Computed values

At the r2SCAN+SOC level, RbLiPtF₆ (P312) shows a calculated Eg^dir of 3.056 eV.
At the r²SCAN level, lutetium tantalate (LuTaO₄) (C2/m) shows a calculated Eg^dir of 4.680 eV.
According to LDA, ilmenite-type calcium metaplumbate has a calculated Eg^dir of 1.836 eV.
Measurements on SrTa2O6 (orthorhombic, Pnma) find a band gap of 4.4 eV. At the PBEsol level, strontium metatantalate (SrTa₂O₆) (C2/m) shows a calculated Eg^dir of 4.141 eV.
At the r²SCAN level, CuGa₂AsS₂ (I4̄m2) (under uniaxial strain of +2% in the [100] direction, other dimensions fixed) shows a calculated Eg^dir of 0.253 eV.
At the PBE0 level, MgCd₂Zn₄O₇ (Cm) ((001) biaxial strain, ε = -1%) shows a calculated Eg^dir of 3.146 eV, a strain energy of 1.651 meV atom⁻¹ and an average of the two in-plane principal stresses (tension taken as positive) of -2.504 GPa.
According to HSE06, trisodium phosphate (Na₃PO₄) (I4̄2m) has a calculated Eg^dir of 5.890 eV.
Experiment gives BiSBr (Pnma) a smallest direct gap of 2.25 eV (nanostructure, optical absorption). At the HSE06+D3 level, bismuth sulfobromide (BiSBr) (P2₁/m) ((100) biaxial strain, ε = +0.8%) shows a calculated Eg^dir of 2.597 eV, a strain energy of 0.520 meV atom⁻¹ and an average of the two in-plane principal stresses (tension taken as positive) of 0.256 GPa.